First-principles data

sodalite-type WAl6Ca4O16 (I-43m, #217) by vdW-DF3-opt2 => lattice constant a 9.381 Å; vs expt.: a = 9.29 Å (diffraction)
rock-salt PbTe (Fm-3m, #225), structure relaxed with r2SCAN+rVV10 by G0W0 from r2SCAN, plus r2SCAN's shift by spin-orbit coupling => calculated minimum direct band gap 0.30 eV; vs expt.: smallest direct gap = 0.32 eV (rocksalt, 300 K, direct)
wolframite-type WMnO4 by HSE06 => lattice constant a 4.825 Å, lattice constant b 5.789 Å, c-axis length 4.981 Å, beta 91.14 degrees; vs expt.: a = 4.823, b = 5.753, c = 4.992 Å (monoclinic wolframite, 1.5 K, diffraction, on the paper's own axes)
B1 LiBr by r²SCAN => lattice constant a 5.483 Å; vs expt.: a = 5.49 Å (NaCl structure, x-ray diffraction)
CsCl-type GaRh by r2SCAN+rVV10 => formation energy from the elements -0.74 eV/atom; vs expt.: formation enthalpy = -146.4 kJ/mol (powder, high-temperature direct synthesis calorimetry)
monoclinic CrPbO4 by r²SCAN => elastic stiffness coefficient c33 69.4 GPa, elastic stiffness coefficient c44 26.9 GPa, elastic stiffness coefficient c66 17.5 GPa
β-FeSO4 by r2SCAN0 => volume per atom 11.7 A^3/atom; vs expt.: volume = 11.81 Å³/atom (293 K, diffraction)
alpha-Cr2O3 by LDA => volume per atom 8.9 A^3/atom; vs expt.: volume = 9.64 Å³/atom (298 K, diffraction)
Co3LuB2 (P6/mmm, #191) by r2SCAN+D3 => formation energy from the elements -0.47 eV/atom
LaSbS2Br2 (P21/c, #14), structure relaxed with r2SCAN+rVV10 by DD-r2SCANH with spin-orbit coupling => calculated electronic band gap 3.42 eV
Li2WO6Te (P21/c, #14) by RPBE => lattice constant a 5.506 Å, lattice constant b 13.611 Å, c-axis length 8.743 Å, beta 124.45 degrees
NaCl-type KBr, structure relaxed with r2SCAN+rVV10 by r2SCAN+rVV10 with independent particles and G0W0's gap, at 589 nm => optical index n 1.55, Δn 0.000; vs expt.: refractive index = 1.54 (IR window material)
CoP (Pnma) by revPBE => elastic stiffness coefficient c33 310 GPa, elastic stiffness coefficient c44 110 GPa, elastic stiffness coefficient c66 110 GPa
tetragonal CsO2 (I4/mmm) by PBEsol => volume per atom 22.4 A^3/atom; vs expt.: volume = 24.55 Å³/atom (diffraction)
magnetoplumbite (Fe12PbO19) by r2SCAN+D4 => formation energy from the elements -1.70 eV/atom
cubic PbCsCl3 (Pm-3m, #221) by rVV10 => formation energy from the elements -1.70 eV/atom